DFT results

Task: estimate the r2SCAN result for orthorhombic iron tetraboride.
Answer: near-Fermi-level density of states (DOS, window half-width ≈ 0.2 eV) 0.304 states/eV per atom

Q: What does PBEsol give for a 2D sheet of niobium(IV) selenide?
A: The near-Fermi-level density of states (DOS, window half-width ≈ 0.4 eV) is 0.537 states/eV per atom.

Task: estimate the rev-vdW-DF2 result for a (100) slab of BaMgSi (space group P4/nmm, No. 129) (thickness t = 4.6 Å).
Answer: computed band gap E_g 0.25 eV

Task: estimate the MACE-MPA-0 (machine-learned potential) result for ScTaO4 (space group I41md).
Answer: bulk modulus B 192 GPa

Task: estimate the PBEsol result for the (11-20) surface of CuPt-ordered GaAlAs2 (space group R3m) (16.0 Å film).
Answer: surface energy γ 0.77 J/m²

Task: estimate the PET-OMat-S (machine-learned potential) result for TiCrSb2 (space group P-3m1, No. 164).
Answer: volume 21.3 Å^3/atom

Task: estimate the HSE06 result for a (10-11) slab of boron subphosphide (space group R-3m, No. 166) (thickness t = 9.5 Å).
Answer: computed band gap E_g 0.00 eV
Measurements on bulk B6P (R-3m) find a band gap of 3.35 eV.

Q: What does MACE-MPA-0 (machine-learned potential) give for ordered Hf0.5Zr0.5Si0.5Ge0.5O4 (space group I-4, No. 82)?
A: The stiffness matrix element C44 is 72.28 GPa, the max. Γ phonon freq. (computed cell) is 791.7 cm-1, the enthalpy of mixing ΔH_mix from the I-4 end members HfZrGe2O8 and HfZrSi2O8 is 3.327 meV per atom, the Poisson's ratio (Voigt–Reuss–Hill average) is 0.317, the longitudinal acoustic velocity (polycrystalline average) is 7.144 km s⁻¹ and the shear sound speed (polycrystalline) is 3.701 km s⁻¹.

Task: estimate the PBE result for a neutral O vacancy (next to 3 Mg and 1 Zn) in MgZnO2 (space group P3m1) (36-atom cell).
Answer: mean radial displacement of the defect's first coordination shell (positive outward) -0.056 angstrom and maximum change in position of a host atom 0.311 angstrom

Task: estimate the PBE result for a (100) slab of TaNbO5 (space group Pmn2_1, No. 31) (thickness t = 9.6 Å).
Answer: electron affinity χ 3.98 eV

Q: What does PBEsol give for a (11-20) slab of Sn2PbSeTe2 (space group P3m1, No. 156) (thickness t = 4.4 Å)?
A: The surface energy γ is 0.26 J/m².

Q: What does PBE give for a neutral Al vacancy (next to 3 As and 1 P) in ordered In0.5Al0.5P0.75As0.25 (space group R3m, No. 160) (32-atom supercell, elemental reference states) (remark: doubtful)?
A: The formation enthalpy is 3.89 eV.